[PBEsol] trigonal BaMg5P4 in P-3m1: volume = 21.8 Å^3/atom
[PET-OMat-S (machine-learned potential)] monoclinic K3MgCdBiO6 in C2: volume = 15.1 Å^3/atom
[GAM] BaO2 in Cmcm, -3.6% uniaxial strain along [010]: volume = 21.4 Å^3/atom; vs experiment: unstrained BaO2 (I4/mmm): volume = 16.52 Å³/atom (diffraction)
[PET-OMat-S (machine-learned potential)] Pt2Au in I4/mmm: volume = 16.3 Å^3/atom
[PBEsol] cubic TiPt2In in Fm-3m: volume = 16.4 Å^3/atom
[GAM] KNa2CuO2 in I4/mmm: volume = 17.5 Å^3/atom
[PBEsol] tetragonal FePt2Ni in P4/mmm: volume = 13.2 Å^3/atom
[PET-MAD-S 1.6 (machine-learned potential)] monoclinic Ag2ZnSiO4 in Pc, -1.5% biaxial strain in the (001) plane: volume = 12.8 Å^3/atom; vs experiment: unstrained Ag2ZnSiO4 (Pc): volume = 12.98 Å³/atom (diffraction)
[MACE-MPA-0 (machine-learned potential)] tetragonal VCuAl in P4/nmm: volume = 13.5 Å^3/atom
[LDA] trigonal Hf2SnS3Se3 in P3m1, -1.5% biaxial strain in the (0001) plane: volume = 21.7 Å^3/atom
[vdW-DF] zincblende cobalt mononitride, at 3 GPa: volume = 9.9 Å^3/atom
[PET-OMat-S (machine-learned potential)] LuMoO4Cl in P-1: volume = 17.0 Å^3/atom